Computed values

Os2CdZn4Ga [#166] (pressurized to 8 GPa) was studied in PBE, where its density of states within about 0.2 eV of the Fermi level equals 0.372 states/eV per atom.

Within r²SCAN+rVV10, NaAlTe2 [#38] (same cell size and shape as AgAlTe2) is found to have a density of states within about 0.2 eV of the Fermi level of 0.432 states/eV per atom and a mean Fermi velocity of 4.718 10⁵ m/s.

Experiment gives ZnS (15-layer polytype, R3m) at ambient pressure a volume of 19.85 Å³/atom (diffraction). 15R-ZnS [R3m] (at 3 GPa) was studied in PET-OMat-S+D3(BJ) (machine-learned potential), where its volume equals 19 Å³ per atom.

cubic Cs3Sb (+2.4% (110) biaxial strain, out-of-plane dimension fixed) was studied in PBE, where its mean distance to the nearest neighbour equals 4.075 Å, its shortest distance from Sb to its first shell of neighbours equals 4.070 Å and its longest distance from Sb to its first shell of neighbours equals 4.156 Å.